First-principles data

* B2 HfCo (Pm3̄m, No. 221), (110) face, 4.4 Å film: GGA-PBEsol calculated VBM–CBM gap 0.00 eV
* HfZrS4 (P21/c): HSE06@PBE calculated VBM–CBM gap 1.33 eV
* ordered AlP₀.₇₅As₀.₂₅ (Cm, No. 8): HSE06@PBE calculated VBM–CBM gap 2.16 eV
* ordered PbSe₀.₅Te₀.₅ (P4mm, No. 99): GLLB-SC calculated VBM–CBM gap 1.00 eV; vs expt.: PbSe0.5Te0.5 (alloy, Fm-3m): band gap = 0.3 eV (300 K, optical gap)
* TlAlPAs (P3m1, No. 156): TPSS calculated VBM–CBM gap 0.00 eV
* ordered In₀.₅Ga₀.₅Se (R3m, No. 160), 2D sheet, 1 layer: PBE+D3(BJ) calculated VBM–CBM gap 1.60 eV
* elemental tantalum (Ta) (Pm3̄n, No. 223), (001) face, 3.3 Å film: PBE+rVV10L calculated VBM–CBM gap 0.00 eV; vs expt.: bulk Ta (Im-3m): band gap = 0 eV (a metal, no gap)
* lithium niobium sulfide (LiNbS₃) (R3c, No. 161), (112̄0) face, 9.5 Å film: HSE06@PBE calculated VBM–CBM gap 2.34 eV
* Ag2CO3 (P21/m), (001) surface, 15.0 Å film: r²SCAN calculated VBM–CBM gap 1.07 eV; vs expt.: bulk Ag2CO3 (monoclinic, P21/m): band gap = 2.5 eV
* SnO2 (P63mc), sheet, 3 layers: HSE06@PBE calculated VBM–CBM gap 3.73 eV; vs expt.: bulk SnO2 (rutile, P42/mnm): band gap = 3.8 eV (powder, UV-vis-NIR diffuse reflectance)
* SnGe7Se5S3 (Pm): HSE06@PBE calculated VBM–CBM gap 1.25 eV
* ordered TiSi₀.₅Ge₀.₅ (C2/m, No. 12), (010) face, 9.1 Å film: r²SCAN+rVV10 calculated VBM–CBM gap 0.00 eV
* Hf3ZrS8 (P2/m): DFT-LDA calculated VBM–CBM gap 0.64 eV
* MgTe (P63mc), (10-10) surface, 11.8 Å film: LAK calculated VBM–CBM gap 2.64 eV; vs expt.: bulk MgTe (F-43m): band gap = 3.6 eV
* silver(I) nitrite (AgNO₂) (Imm2, No. 44): DFT-LDA calculated VBM–CBM gap 0.74 eV
* HfGeTe₄ (Cmc2₁, No. 36), (110) face, 3.8 Å film: HSE06@PBE calculated VBM–CBM gap 1.84 eV; vs expt.: bulk HfGeTe4 (Cmc21): band gap = 0.6 eV (UV-vis-NIR absorption)
* ordered Sb₄Te₁.₅Se₁.₅ (C2/m, No. 12): DFT-LDA calculated VBM–CBM gap 0.00 eV
* Ge₂BiSbTe₅ (Cm, No. 8), (010) face, 9.1 Å film: LAK (remark: doubtful) calculated VBM–CBM gap 0.00 eV
* titanium orthosilicate (TiSiO₄) (Imm2, No. 44), (110) face, 4.9 Å film: HSE calculated VBM–CBM gap 1.71 eV
* D019 Zr₃Al: AM05 calculated VBM–CBM gap 0.00 eV; vs expt.: Zr3Al (Pm-3m): band gap = 0 eV (a metal, no gap)
* AlTaCSi (R3m, No. 160), (112̄0) face, 6.1 Å film: r²SCAN calculated VBM–CBM gap 0.00 eV
* zinc monoxide (ZnO) (F4̄3m, No. 216), (110) face, 6.4 Å film: DFT-LDA calculated VBM–CBM gap 1.37 eV; vs expt.: bulk ZnO (zinc blende, F-43m): band gap = 3.27 eV
* copper indium ditelluride (CuInTe₂) (I4̄2d, No. 122), (110) face, 4.5 Å film: r²SCAN calculated VBM–CBM gap 1.12 eV; vs expt.: bulk CuInTe2 (chalcopyrite, I-42d): band gap = 0.95 eV (298 K)
* ordered Sn₀.₅Ge₀.₅O₂ (P4̄2₁m, No. 113), (100) face, 7.0 Å film: PBE0@PBE calculated VBM–CBM gap 3.91 eV
* zircon-type scandium(III) phosphate, (110) face, 7.0 Å film: GGA-PBEsol calculated VBM–CBM gap 4.19 eV; vs expt.: bulk ScPO4 (I41/amd): optical gap = 7.5 eV (powder, exciton peak in VUV luminescence excitation spectrum)
* rock-salt indium mononitride: HSE calculated VBM–CBM gap 1.01 eV; vs expt.: InN (P63mc): band gap = 0.7 eV (300 K, direct)
* CaGe₂Sn₃O₆ (Cm, No. 8): GGA-PBE calculated VBM–CBM gap 1.48 eV
* LaYGeI2 (R3m), sheet, 2 layers: HSE (remark: doubtful: the run may have ended in a false, metastable or unconverged electronic or spin state) calculated VBM–CBM gap 0.26 eV
* SnGeBi₄S₈ (C2/m, No. 12), 2D sheet, 2 layers: HSE calculated VBM–CBM gap 1.13 eV
* indium aluminum gallium oxide (In₂AlGaO₆) (Cm, No. 8): GGA-PBEsol calculated VBM–CBM gap 2.01 eV
* tungstic oxide (WO₃) (R3̄m, No. 166): GGA-PBEsol calculated VBM–CBM gap 0.55 eV; vs expt.: WO3 (γ, monoclinic I): band gap = 2.6 eV (298 K)
* ordered Mg₀.₅Zn₀.₅O (P3m1, No. 156), (112̄0) face, 8.2 Å film: PBE0@PBE calculated VBM–CBM gap 4.67 eV; vs expt.: Mg0.5Zn0.5O (alloy): band gap = 4.5 eV (film)